DFT results

HfFeIr6 [Fm-3m], on the lattice of HfTaIr6 / MS1 / electronic density of states near the Fermi level (within about 0.2 eV): 1.027 states/eV per atom / spin polarization ratio near the Fermi energy: 34.19 % / maximum local spin moment: 3.362 μ_B
MoIr₂Co [Ama2], +1% axial strain in the [100] direction / DFT (PBEsol) / electronic density of states near the Fermi level (within about 0.2 eV): 0.781 states/eV per atom / spin polarization ratio near the Fermi energy: 1.09 % / maximum local spin moment: 0.138 μ_B / strain energy: 2.167 meV atom⁻¹ / uniaxial stress (+ tensile, − compressive): 5.110 GPa
TaMo₂B₂ [P4/mbm] / HISS / theoretical band gap Eg: 0.00 eV
C₈H₁₈N₂Te₄ [C2/m], pressure: 0.5 GPa / r2SCAN+D3(BJ) / theoretical Eg (direct): 0.920 eV
La2SiBr2 [P-3m1] / r2SCAN+D3(BJ) (remark: doubtful) / hole conductivity effective mass (directional harmonic mean): 0.998 m_e
TaNbW₆ [Cmmm] / r2SCAN meta-GGA / formation energy from the elements: -0.08 eV atom⁻¹
WGaBr6 [F-43m], on the lattice of WGaCl6 / SOGGA / theoretical band gap Eg: 0.00 eV
Cr2Fe5Ni [I4/mmm] / DFT (PBEsol) (remark: doubtful) / second-order elastic constant C13: 122.4 GPa / second-order elastic constant C33: 262.9 GPa / second-order elastic constant C44: 179.2 GPa / maximum local spin moment: 1.564 μ_B / Hill-averaged Poisson ratio: 0.208 / vL (polycrystal): 6.377 km s⁻¹
HgAsSb [P3m1], biaxially strained by -1% in the (0001) plane / HSE06 hybrid DFT / ⟨σ∥⟩ (tension positive): -0.927 GPa
BaLa2ZnS5 [I4/mcm] / r2SCAN meta-GGA / V/N: 24.3 A^3/atom [lab value: volume = 24.20 Å³/atom (diffraction)]
SrPbO₂ [P3̄m1] / HSE06 hybrid DFT / V/N: 17.2 A^3/atom
TiMnO₃-II, biaxially strained by -2.4% in the (0001) plane / DFT (PBEsol) / maximum local spin moment: 3.930 μ_B / strain energy: 11.32 meV atom⁻¹ / ⟨σ∥⟩ (tension positive): -6.848 GPa [lab value: unstrained TiMnO3 (R3c): ordered moment = 3.9 μB (for Mn, 2 K, neutron diffraction)]
XeF₄ (xenon tetrafluoride) [I4/m], +4.5% [001]/[110] shear strain / HSE06+D3 / mean nearest-neighbor separation: 1.949 angstrom / shortest F–neighbor distance in the first coordination shell: 1.949 angstrom / longest F bond length in the first coordination shell: 1.949 angstrom
Nb2Co2In [P4/mbm] / GAM / V/N: 15.5 A^3/atom
YGeTaO6 [P-31c] / HSE06 hybrid DFT / theoretical band gap Eg: 5.31 eV
CaAg₂S₂ [P3̄m1] / PET-MAD-S 1.6 (machine-learned potential) / V/N: 20.9 A^3/atom
KBa₂BiO₅ [Immm], biaxially strained by -1.5% in the (010) plane, cell otherwise fixed / DFT (PBEsol) (remark: doubtful) / hole conductivity effective mass (directional harmonic mean): 1.707 m_e
FeCo6Pt7 [C2/m], +3% biaxial strain in the (001) plane / DFT (PBEsol) / electronic density of states near the Fermi level (within about 0.4 eV): 1.134 states/eV per atom / spin polarization ratio near the Fermi energy: -57.04 % / maximum local spin moment: 2.976 μ_B / strain energy: 25.58 meV atom⁻¹ / ⟨σ∥⟩ (tension positive): 10.01 GPa
C₁₂H₆Te₆ [C2/c] / optB86b-vdW / hole conductivity effective mass (directional harmonic mean): 0.913 m_e
Pb3CdS2Se2 [R3m] / r2SCAN meta-GGA (remark: doubtful) / electron effective mass m*: 0.18 m_e
AuInSnTe4 [I-4] / evGW0@r2SCAN / theoretical Eg (direct): 0.896 eV
Mg2Ge [Pnma] / optB88-vdW (remark: doubtful: it includes the strain energy of another functional's geometry) / energy difference ΔE with respect to the Fm3̄m phase: 73.50 meV atom⁻¹
KBiSn₂O₆ [R3] / LDA+U / V/N: 13.2 A^3/atom
Hf₂TiSSe₅ [P3m1] / LDA+SOC / electronic density of states near the Fermi level (within about 0.2 eV): 0.159 states/eV per atom